At the GGA-PBEsol level, Ta5Mn4Fe (No. 123) shows a net spin moment of 0.06 μB/atom.
At the LDA level, NbNi2 (No. 227) shows a D(E) averaged from about 0.2 eV below to about 0.2 eV above E_F of 1.697 states/eV per atom.
According to HISS, C10H4Br2N4S4 (No. 14) (under 2 GPa) has a calculated lowest direct band-gap energy E_dir of 2.001 eV and a harmonic average of the effective mass of holes over crystal directions of 1.004 m_0.
According to GGA-PBEsol, FePtBi6 (C2/m) has a calculated bandgap energy of 0.00 eV.
At the HSE level, BaCO3 (No. 59) shows a calculated bandgap energy of 6.46 eV.
At the MACE-MPA-0 (machine-learned potential) level, CdSrSc4O8 (P-31m) shows a lowest optical phonon frequency at Γ (imaginary shown as negative) of -115.1 1/cm.
According to MACE-MPA-0 (machine-learned potential), MgCdZn4Se6 (Cm) has a Hill shear modulus of 20.86 GPa, a Hill Young's modulus E_H of 55.04 GPa, a Voigt-Reuss-Hill Poisson ratio ν_VRH of 0.319, a polycrystalline longitudinal elastic wave velocity v_l of 4.060 km s⁻¹, an isotropic aggregate V_S of 2.092 km s⁻¹ and a Debye temperature from elastic wave velocities of 237.5 K.
According to HSE, SiC (No. 156) (biaxially strained by -2% in the (11-20) plane) has a calculated lowest direct band-gap energy E_dir of 3.798 eV and a harmonic average of the effective mass of holes over crystal directions of 0.532 m_0. As measured, unstrained SiC (6H, P63mc) has a hole mass of 1 m_e. As measured, unstrained SiC (cubic, F-43m) has a smallest direct gap of 6.0 eV (300 K).
At the MACE-MPA-0 (machine-learned potential) level, LaOsAl4 (Pmma) (+2.4% biaxial strain in the (010) plane) shows a mean atomic volume of 19.7 Å³ per atom.
At the HSE level, ScV2Ga4 (No. 139) shows a D(E) averaged from about 0.2 eV below to about 0.2 eV above E_F of 0.321 states/eV per atom, a Hill shear modulus of 88.98 GPa, a Hill Young's modulus E_H of 218.2 GPa, a stiffness matrix element C11 of 232.1 GPa, a stiffness matrix element C12 of 115.9 GPa and a stiffness matrix element C13 of 57.12 GPa.
According to r²SCAN, Mn6BGe2 (No. 189) (uniaxial [11-20] strain of +1%) has a mean atomic volume of 12.9 Å³ per atom.
According to r2SCAN+D3(BJ)+SOC, Sr3C (No. 67) (under 2 GPa) has a calculated bandgap energy of 0.00 eV.
According to HSE12s+SOC, CaMg (Pm-3m) has a D(E) averaged from about 0.2 eV below to about 0.2 eV above E_F of 0.769 states/eV per atom, an avg. Fermi velocity v_F of 6.673 10⁵ m/s, a Hill shear modulus of 15.18 GPa, a Hill Young's modulus E_H of 37.86 GPa, a stiffness matrix element C11 of 33.50 GPa and a stiffness matrix element C12 of 20.67 GPa.
At the GGA-PBEsol level, Na2In2S3Te (No. 5) shows a density of 3.659 g/cm3, a mean nearest-neighbor separation of 2.573 angstrom, an a of 11.96 angstrom, a unit cell dimension b of 6.567 angstrom, a unit cell dimension c of 6.780 angstrom and a β angle of the conventional unit cell of 121.6 deg.
According to HSE, Li2HgGeS3Se (No. 1) (P1-ordered, unlike-pair fraction 50%) has a density of 4.320 g/cm3, a mean nearest-neighbor separation of 2.319 angstrom, an a of 6.828 angstrom, a unit cell dimension b of 6.841 angstrom and a unit cell dimension c of 8.026 angstrom.
According to GGA-PBEsol, 2H-BaNiO3 (P63/mmc) (-1% biaxial strain in the (11-20) plane) has a mean atomic volume of 12.7 Å³ per atom. Experimentally, unstrained BaNiO3 (P63/mmc) has a volume of 13.20 Å³/atom (diffraction).
According to r2SCAN+rVV10, B2 IrAl (Pm-3m) (-0.75% biaxial strain in the (111) plane) (remark: doubtful) has an avg. Fermi velocity v_F of 4.750 10⁵ m/s.
According to MACE-MPA-0 (machine-learned potential), In2PbFeCl6 (No. 148) has a mean atomic volume of 29.4 Å³ per atom.
At the r²SCAN level, Cu2HgSiSeTe3 (No. 8) ((100) biaxial strain, ε_∥ = +3%, ε_⊥ = 0) shows a mean nearest-neighbor separation of 2.543 angstrom, a minimum distance from Hg to its nearest neighbors of 2.872 angstrom and a largest Hg–ligand distance in the first coordination shell of 2.896 angstrom.
At the GGA-PBEsol level, CsCdH3 (No. 221) shows a mean atomic volume of 15.2 Å³ per atom.
According to GGA-PBEsol, HgBe3S3Te (No. 156) has a stiffness matrix element C33 of 175.1 GPa, a stiffness matrix element C44 of 31.44 GPa, a Voigt-Reuss-Hill Poisson ratio ν_VRH of 0.279, a polycrystalline longitudinal elastic wave velocity v_l of 4.911 km s⁻¹, an isotropic aggregate V_S of 2.718 km s⁻¹ and a Debye temperature from elastic wave velocities of 339.8 K.
According to HSE06+D3(BJ), Sc2GeI2 (R-3m) (on the lattice of Sc2GeAt2) has a calculated bandgap energy of 0.55 eV.
According to GGA-PBEsol, Ni7AgCuSn3 (Imm2) has a formation energy of -0.11 eV atom⁻¹.
At the GGA-PBEsol level, Sc6LuGaO (No. 216) (at the lattice parameters of Y6LuGaO) shows a D(E) averaged from about 0.2 eV below to about 0.2 eV above E_F of 0.913 states/eV per atom.